DFT results

According to r2SCAN+U, cubic spinel CdCr₂O₄ has a V/N of 11.5 Å³ per atom. When it is measured, the volume is 11.34 Å³/atom (diffraction).

At the r2SCAN+rVV10 level, wurtzite-stannite Cu₂HgGeS₄ (No. 31) shows a V/N of 19.6 Å³ per atom. In the lab, Cu2HgGeS4 (I-42m) shows a volume of 19.84 Å³/atom (diffraction).

According to DFT (r2SCAN), LiAg7 (P4/mmm) has a V/N of 16.9 Å³ per atom.

According to r2SCAN+rVV10, KSc₃Se₄ (No. 194) has a V/N of 22.8 Å³ per atom.

At the r2SCANh level, Mg₁₆ZrTi₇O₃₂ (No. 5) shows a V/N of 10.8 Å³ per atom.

At the DFT (r2SCAN) level, Nb3Be2B4 (C2/m) shows a V/N of 9.7 Å³ per atom.

At the DFT (r2SCAN) level, BaLaGaO₄ (No. 19) shows a V/N of 15.3 Å³ per atom. When BaLaGaO4 (P212121) is measured, the volume is 15.42 Å³/atom (diffraction).

According to B3LYP, PbTi2O6 (C2/m) has a V/N of 12.3 Å³ per atom.

According to DFT (r2SCAN), orthorhombic Cu₂GeSe₃ has a V/N of 21.6 Å³ per atom. As measured, Cu2GeSe3 (Cc) has a volume of 21.48 Å³/atom (293 K, diffraction).

According to r2SCAN+rVV10, KGe₃AsP₂ (No. 26) has a V/N of 25.5 Å³ per atom.

At the DFT (r2SCAN) level, TiIr3O8 (Immm) shows a V/N of 10.6 Å³ per atom.

According to r2SCAN+rVV10, CuCd₃AlTe₅ (No. 20) has a V/N of 31.4 Å³ per atom.